First-principles data

Within SOGGA, Bi substituting for Se in CoSe [R3m] (1 in 15) (remark: doubtful: it includes the strain energy of another functional's geometry) is found to have a substitution energy E_sub of 1.34 eV.

A neutral P vacancy (V_P) (site 2 of 2) in Ga5P3As2 [Imm2] (supercell size: 50 atoms, reference: pure elements) was studied in PET-OMat-S (machine-learned potential), where its E_form equals 3.12 eV.

Within HSE06+D3, a free-standing 2D crystal of AsP5 [Cm] (2-layer) (remark: doubtful) is found to have an ionization energy of 5.35 eV.

The (10-10) surface of Ta2NbP3 [R32] (9.9 Å film) was studied in r2SCAN, where its mean nearest-neighbour distance equals 2.491 Å, its film thickness (nucleus to nucleus) equals 8.487 Å and its shortest interatomic distance equals 2.444 Å.

Within SevenNet-0 (machine-learned potential), a (100)-oriented MoPd3 surface [I4/mmm] (film 7.7 angstroms in thickness) is found to have a surface energy σ of 1.77 J m-2.

Within vdW-DF2, a neutral Ba vacancy (V_Ba) in BaMg2S3 [Immm] (30 atoms/cell) (remark: doubtful: the moment doesn't fit the electron count, so bands are partly filled on this k-mesh) is found to have a net spin magnetic moment per cell of 1.179 μ_B and a largest atomic spin magnetic moment of 0.102 μ_B.

Within PET-OMat-S (machine-learned potential), Ru5Pt3Al8 [Pm-3m] is found to have an alloy formation enthalpy from the Pm-3m parent compounds RuAl and PtAl of -125.7 meV per atom, a Voigt-Reuss-Hill Poisson ratio ν_VRH of 0.254, a polycrystalline P-wave velocity of 5.964 km s⁻¹, a vt (polycrystal) of 3.427 km s⁻¹ and a θD from elastic constants of 473.1 K.

a (10-11)-oriented HfNi6Si6 surface [P6/mmm] (film 3.7 angstroms in thickness) was studied in r2SCAN, where its surface energy σ equals 1.85 J m-2.

Within MACE-MPA-0 (machine-learned potential), Pb5SSe2Te2 [Imm2] is found to have an atomic volume of 31.8 Å³ per atom.

Within r2SCAN+SOC, a (001)-oriented ZrAgAl surface [Cmcm] (film 10.8 angstroms in thickness) is found to have a surface energy σ of 1.52 J m-2.

Within RPA@r2SCAN, MnCrGa [Fmm2] is found to have an alloy formation enthalpy from the I4/mmm parent compounds Mn2Ga and Cr2Ga of -17.75 meV per atom.

Within HSE12s, Pb substituting for Ti in Ruddlesden-Popper Sr2TiO4 [I4/mmm] (1 in 5) is found to have a calculated largest Eg near the Fermi energy of 4.358 eV and a calculated energy separation between the highest filled and lowest empty states of 4.358 eV. Experimentally, undoped Sr2TiO4 (I4/mmm) has a band gap of 3.5 eV (powder, UV-Vis against BaSO4).